[DFT (r2SCAN)] Au2O3 (Fdd2): atomic volume = 13.2 Å^3/atom [experimental value: volume = 12.95 Å³/atom (diffraction)]
[DFT (r2SCAN)] tetragonal Hf₂ZrN₄ (I-42d, tetragonal): atomic volume = 10.9 Å^3/atom
[DFT (r2SCAN)] B2 IrGa: atomic volume = 13.9 Å^3/atom [experimental value: volume = 13.55 Å³/atom (diffraction)]
[DFT (r2SCAN)] tetragonal LaNiAs₂ (P4/nmm, tetragonal): atomic volume = 20.5 Å^3/atom
[DFT (r2SCAN)] orthorhombic Ti₂Pd₂Au (Cmcm, orthorhombic): atomic volume = 15.9 Å^3/atom
[hybrid DFT (HSE06)] orthorhombic Y₂CrSbO₇ (Imma, orthorhombic): atomic volume = 11.9 Å^3/atom
[r2SCAN+rVV10] orthorhombic Rb₂Na₄Ni₂O₅ (Pnnm, orthorhombic): atomic volume = 15.6 Å^3/atom
[DFT (r2SCAN)] hexagonal yttrium oxycyanamide (P6₃/mmc, hexagonal): atomic volume = 13.9 Å^3/atom
[DFT (r2SCAN)] tetragonal Al₂SiS (I-42d, tetragonal): atomic volume = 21.6 Å^3/atom
[DFT (r2SCAN)] tetragonal Zn₅TeS₄ (I-4m2, tetragonal): atomic volume = 21.2 Å^3/atom
[DFT (r2SCAN)] orthorhombic Ba₂ZnO₃ (Pnma, orthorhombic): atomic volume = 17.2 Å^3/atom [experimental value: Ba2ZnO3 (C2/c): volume = 17.36 Å³/atom (diffraction)]
[DFT (r2SCAN)] tetragonal iron distannide (I4/mcm, tetragonal): atomic volume = 19.2 Å^3/atom [experimental value: volume = 18.97 Å³/atom (diffraction)]
[DFT (r2SCAN)] pyrochlore lanthanum hafnate: atomic volume = 14.2 Å^3/atom
[DFT (r2SCAN)] TiOs3 (P63/mmc), no spin: atomic volume = 14.3 Å^3/atom
[DFT (r2SCAN)] Y4GeS3 (R-3m): atomic volume = 22.4 Å^3/atom
[DFT (r2SCAN)] hexagonal V₃AlC₂ (P6₃/mmc, hexagonal): atomic volume = 10.9 Å^3/atom
[DFT (r2SCAN)] cubic barium fluoride (Fm-3m, cubic): atomic volume = 19.8 Å^3/atom [experimental value: volume = 19.86 Å³/atom (diffraction)]
[r2SCAN+rVV10] rhombohedral BaSrNBr (R-3m, rhombohedral): atomic volume = 26.3 Å^3/atom
[DFT-PBEsol] Ir3Sn7 (Im-3m): atomic volume = 20.6 Å^3/atom [experimental value: volume = 20.45 Å³/atom (diffraction)]
[r2SCAN+rVV10] monoclinic Ba₈Bi₄O₁₇ (Cm, monoclinic): atomic volume = 17.7 Å^3/atom
[r2SCAN+rVV10] orthorhombic LiCl·H₂O (Cmcm, orthorhombic): atomic volume = 10.8 Å^3/atom [experimental value: volume = 11.10 Å³/atom (diffraction)]
[DFT (r2SCAN)] orthorhombic GdNi₂Ga (Pnma, orthorhombic): atomic volume = 16.1 Å^3/atom
[r2SCAN+rVV10] monoclinic NaIr(SO₄)₂ (C2/m, monoclinic): atomic volume = 11.9 Å^3/atom
[DFT (r2SCAN)] CuBSeS (I212121): atomic volume = 15.4 Å^3/atom